Crystal; Space group; Case; Method; Remark; Result; expt.
trigonal GaIn3N4; P3m1; point defect V_In× (site 2 of 3), 32-atom supercell; GGA-PBEsol; -; computed gap between the highest occupied and lowest unoccupied levels 0.000 eV; -
trigonal S2Se2TaW; P3m1; point defect P_S (next to 3 Ta), 12.5% P-doped; PBE+D3(BJ); -; average DOS within approximately ±0.4 eV of the Fermi level 0.362 states/eV per atom; -
monoclinic GeSi2Sn; Cm; (010) face, 7.7 Å thick; GGA-PBEsol; -; average DOS within approximately ±0.2 eV of the Fermi level 0.362 states/eV per atom; -
orthorhombic Nb2Sn6V4Y; C222; -; PET-OMAD-S (machine-learned potential); -; "transverse elastic wave velocity in the polycrystal 3.108 km/s; Debye characteristic temperature from elastic data 384.7 K"; -
CuAu-ordered InGaSb2; P-4m2; neutral Sb-on-Ga antisite, 32-atom cell, from the pure elements; SevenNet-0 (machine-learned potential); -; formation energy E_f 0.71 eV; -
tetragonal CdIn2Se4; P-42m; point defect P_Se, 1/16 substitution; GGA-PBEsol; doubtful; computed width of the largest electronic gap close to EF 0.287 eV; undoped CdIn2Se4 (α, P-42m): band gap = 1.55 eV (indirect, photoconductivity)
SnC; P63mc; neutral C vacancy (site 1 of 2), 32-atom cell, Sn-rich; DFT-LDA; doubtful: it includes the strain energy of another functional's geometry; formation energy E_f 2.33 eV; -
trigonal AlGa5N6; P31m; point defect Al_i×, 36-atom supercell; GGA-PBE; -; "computed width of the largest electronic gap close to EF 0.985 eV; computed gap between the highest occupied and lowest unoccupied levels 0.000 eV"; -
monoclinic Al2GaInN6Sc2; C2; -; LAK; -; computed band gap 2.46 eV; -
Mo4S5SeTe2; P3m1; Bi substituting for Mo (site 3 of 4), 25% Bi; r2SCAN+rVV10; doubtful; "total magnetization of the cell 0.000 μB; maximum local spin moment 0.000 μB"; -
trigonal C2HfSi; P3m1; -; GGA-PBE; doubtful: it includes the strain energy of another functional's geometry; enthalpy of formation -0.16 eV/atom; -
In5P3As2; Imm2; -; GGA-PBE; -; "cell parameter a 4.269 Å; b-axis length 21.36 Å; c-axis lattice parameter 6.030 Å"; -
hcp Rh; -; -; GGA-PBEsol; -; average DOS within approximately ±0.2 eV of the Fermi level 1.627 states/eV per atom; -
orthorhombic Cu2O3Sr; Cmmm; -; GGA-PBE; -; average volume per atom 13.8 Å3/atom; -
4Ha-NbSe2; -; -; PBE+D3(BJ); -; average volume per atom 20.6 Å3/atom; volume = 22.24 Å³/atom (diffraction)
NiSi2; Fm-3m; (111) surface, 6.2 Å film; DFT-LDA; doubtful: it includes the strain energy of another functional's geometry; surface energy γ 1.31 J/m^2; -